Simulation summary

rhombohedral AlAu₃In₃As₇ (R3m), with the lattice vectors of In₃Ga₃AlAs₇ by HISS → calculated band gap 0.00 eV
orthorhombic Al₂AgCuCo₄ (Cmmm), (001) biaxial strain, ε = +1.5% by PBEsol (remark: without LO-TO splitting) → highest zone-center phonon frequency 341 cm⁻¹
rhombohedral barium stannate (R3̄c) by PBEsol → volume 14.0 Å³ per atom [measured: BaSnO3 (Pm-3m): volume 13.87 Å³/atom (diffraction)]
orthorhombic ordered Mg₀.₅Zn₀.₅O (Pmmn), (100) biaxial strain, ε = +0.75% by rigid-ion Morse (force field) → volume 9.4 Å³ per atom
BaSi2 (P63mc) by PBEsol → formation energy -0.36 eV per atom [measured: BaSi2 (Pnma): formation enthalpy -140 kJ/mol (powder, Knudsen effusion vapour pressures)]
La2S2Se (Immm) by HSE06 → calculated band gap 3.04 eV
SrAgP (P63/mmc) by HSEsol → calculated band gap 0.84 eV
hexagonal CuPt (P6₃/mmc) by EAM (force field) → volume 12.9 Å³ per atom